First-principles data

PET-OMat-S (machine-learned potential) run on Zn2Cd2S2SeTe (Amm2) finished: bulk modulus K = 50 GPa
DFT-r2SCAN run on GaNbO4 (Cmmm) finished: bulk modulus K = 213 GPa
DFT-HSE06 run on CuAlBr4 (I-4) finished: bulk modulus K = 7 GPa
PET-MAD-S 1.6 (machine-learned potential) run on CsNa2PO4 (I-42m), at the lattice parameters of CsNa2VO4 finished: bulk modulus K = 35 GPa
DFT-r2SCAN run on HfPdMn (I4mm) (remark: not the ground state) finished: bulk modulus K = 130 GPa
PET-OMAD-S (machine-learned potential) run on BeO (Fm-3m) finished: bulk modulus K = 204 GPa [expt.: BeO (P63mc): bulk modulus = 224.4 GPa]
PET-OMAD-S (machine-learned potential) run on La4Ga3 (R-3) finished: bulk modulus K = 53 GPa
PET-OMat-S (machine-learned potential) run on FeGeAl (I4mm) finished: bulk modulus K = 131 GPa